Computed values

When Ag1 La1 O6 Sr1 Te1 (F-43m) is calculated with r²SCAN, the atomic volume is 14.2 Å^3/atom.
We ran PET-MAD-S 1.6 (machine-learned potential) on a free-standing 2D crystal of Ga1 S1 (isotropic in-plane strain of +4.5%) and found that its strain energy per atom is 36.89 meV/atom and its average in-plane stress σ_2D (+ tensile, − compressive) is 4.194 N/m.
When Ga2Al2N3Sb (P3m1) is calculated with PBE, the atomic volume is 15.1 Å^3/atom.
When Mo2 Ta1 Ti1 (P4/mmm) is calculated with PET-OMAD-S (machine-learned potential), the elastic stiffness c44 is 21.24 GPa, the isotropic Poisson ratio (VRH) is 0.417, the longitudinal sound speed in the polycrystalline material is 4.532 km s⁻¹, the aggregate shear-wave velocity V_S is 1.713 km s⁻¹ and the θ_D^el is 230.4 K.
We ran LDA on α-Sn (biaxially strained by +1% in the (111) plane) and found that its lattice parameter a is 6.505 Å, its volumetric mass density is 5.731 g/cm³, its mean nearest-neighbour distance is 2.809 Å, its shortest bond length from Sn to its first coordination sphere is 2.809 Å, its longest Sn–X distance (X = first-shell neighbor) is 2.819 Å and its perpendicular strain ε_⊥ along the (111) normal is -0.706 %. In the lab, unstrained Sn (grey tin, Fd-3m) shows a density of 5.75 g/cm³ (293 K). In the lab, unstrained Sn (α, diamond, Fd-3m) shows a = 6.489 Å (below 13 C).
When double perovskite LiBa2ReO6 is calculated with r²SCAN, the G_Hill is 48.82 GPa, the VRH Young's modulus is 124.9 GPa, the elastic stiffness c11 is 133.0 GPa, the elastic stiffness c12 is 74.98 GPa and the elastic stiffness c44 is 69.22 GPa.
When NbAl5 (P6322) is calculated with r²SCAN, the atomic volume is 16.0 Å^3/atom.
We ran PBE on Fe1 Si2 (P4/mmm) (under uniaxial strain of -1.5% in the [100] direction) and found that its cell parameter along the c axis is 5.167 Å, its volumetric mass density is 4.954 g/cm³, its mean nearest-neighbour distance is 2.352 Å, its shortest bond length from Fe to its first coordination sphere is 2.373 Å, its longest Fe–X distance (X = first-shell neighbor) is 2.373 Å and its mean transverse strain ε_trans is 0.276 %. In experiments on unstrained Fe1 Si2 (tetragonal, P4/mmm), a = 2.684, c = 5.128 Å and the density is 4.74 g/cm³ (298 K).
We ran PBE on Bi2O3 (P-3m1) (at 3 GPa) and found that its atomic volume is 15.4 Å^3/atom. When Bi2O3 (P-421c) at ambient pressure is measured, the volume is 16.88 Å³/atom (diffraction).
We ran PBEsol+D3 on a free-standing 2D crystal of Ge1 I4 Sn1 (isotropic in-plane strain of +0.75%) and found that its IP is 5.75 eV.
We ran SevenNet-0 (machine-learned potential) on Ge2 Ni3 Pt1 Si2 (Pm) and found that its lowest zone-centre optic mode frequency (negative when imaginary) is 71.96 1/cm.
We ran PBEsol on Rh1 Sn1 (P63/mmc) and found that its electronic DOS in a window of about ±0.2 eV centered on the Fermi energy is 0.373 states/eV per atom, its mean Fermi velocity ⟨v_F⟩ is 7.716 10⁵ m/s, its Drude ħω_p (rms average over x, y and z) is 6.127 eV, its ω_p (basal plane) is 6.904 eV, its Drude plasma frequency for light polarized along c is 4.157 eV and its bulk resistivity × MFP, directional mean is 11.42 10⁻¹⁶ Ω m².
When C4 Ti3 Zr3 (P3m1) is calculated with MACE-MPA-0 (machine-learned potential), the atomic volume is 14.3 Å^3/atom.
When Mg3ZnO4 (P-43m) (-0.5% biaxial strain in the (001) plane) is calculated with rigid-ion Morse (force field), the strain energy per atom is 0.123 meV/atom and the mean in-plane stress σ_∥ (positive = tensile) is -0.330 GPa.
We ran PBEsol on Cu1 Ga1 O8 W2 (P2) (biaxially strained by -1.5% in the (001) plane) and found that its strain energy per atom is 4.173 meV/atom and its mean in-plane stress σ_∥ (positive = tensile) is -4.334 GPa.
When O3 Sr1 Ta1 (Pm-3m) (lattice fixed to that of BaTaO3) is calculated with PBEsol, the mean nearest-neighbour distance is 2.211 Å and the mean distance d_avg of the 12 nearest atoms from the Sr site is 2.887 Å.
We ran PBE on Cu1 Ga2 In1 O4 (P-6m2) (remark: without LO-TO splitting) and found that its top zone-centre optical mode is 681 1/cm.
When TiNBr (Cmmm) (at 6 GPa) is calculated with revPBE, the electronic DOS in a window of about ±0.2 eV centered on the Fermi energy is 0.281 states/eV per atom.
We ran r2SCAN+rVV10 on In1 S2 Se2 V1 (P3m1) and found that its electronic DOS in a window of about ±0.2 eV centered on the Fermi energy is 0.411 states/eV per atom, its spin polarization ratio near the Fermi energy is 17.53 % and its highest spin moment of any atom is 1.023 μ_B.
When C1 Ge1 O8 Si2 (P3) (at a pressure of 10 GPa) is calculated with r²SCAN, the electron band mass is 0.70 m_0.
We ran MACE-MPA-0+D3(BJ) (machine-learned potential) on AgNbS3 (R3c) (+3.6% uniaxial strain along [1-100], other dimensions held) and found that its strain energy per atom is -1.878 meV/atom and its applied uniaxial stress (σ > 0 for tension) is 3.869 GPa.
We ran PBE+D3 on Al3 As2 Sb1 (I-4m2) and found that its electron band mass is 0.12 m_0.
When hexagonal MoSi2 (under uniaxial strain of +1.6% in the [1-100] direction) is calculated with PBEsol, the atomic volume is 13.4 Å^3/atom. Measurements on unstrained MoSi2 (I4/mmm) find a volume of 13.42 Å³/atom (diffraction).
When Al3 Ru1 (P-6m2) is calculated with PBEsol, the atomic volume is 15.1 Å^3/atom.
We ran PET-OMat-S (machine-learned potential) on Br6 Ce1 La1 (P-6) (under uniaxial strain of -2% in the [11-20] direction) and found that its strain energy per atom is 0.822 meV/atom and its applied uniaxial stress (σ > 0 for tension) is -0.434 GPa.
When L10 FePt (P4/mmm) (+1% biaxial strain in the (001) plane) is calculated with MEAM (force field), the lowest zone-centre optic mode frequency (negative when imaginary) is 177.7 1/cm.
We ran HSE06@PBE on γ-Ge3N4 and found that its computed band gap is 3.35 eV.
We ran PBEsol on BaTiO3 (Amm2) and found that its volumetric mass density is 6.028 g/cm³, its mean nearest-neighbour distance is 2.070 Å, its lattice parameter a is 3.961 Å, its lattice parameter b is 5.684 Å, its cell parameter along the c axis is 5.707 Å and its minimum pair distance r_min around Ti sites is 1.866 Å. Experiment gives it a = 3.99, b = 5.669, c = 5.682 Å (diffraction, on the paper's own axes). Experiment gives BaTiO3 (perovskite, P4mm) a density of 6 g/cm³ (approximate).
When Ge1 Mg1 N2 (R3m) (biaxially strained by -0.75% in the (0001) plane) is calculated with PET-OMat-S (machine-learned potential), the strain energy per atom is 1.419 meV/atom and the mean in-plane stress σ_∥ (positive = tensile) is -2.426 GPa.
We ran PBEsol on Ba3 O9 Sr1 Ta2 (P-3m1) (biaxially strained by -1% in the (11-20) plane) and found that its lattice parameter a is 5.909 Å, its cell parameter along the c axis is 7.500 Å, its volumetric mass density is 7.298 g/cm³, its mean nearest-neighbour distance is 2.173 Å, its shortest bond length from Ba to its first coordination sphere is 2.869 Å and its longest Ba–X distance (X = first-shell neighbor) is 2.998 Å. As measured, unstrained Ba3 O9 Sr1 Ta2 (P-3m1) has a = 5.95, c = 7.47 Å (powder).
When a free-standing 2D crystal of Bi1 Sc1 Se1 Te2 is calculated with PBE (remark: doubtful: the k-points may have missed a band edge, or a crossing of bands), the IP is 5.35 eV.
We ran PBE on Al1 O3 Sc1 (Cm) and found that its computed minimum direct energy gap is 3.070 eV.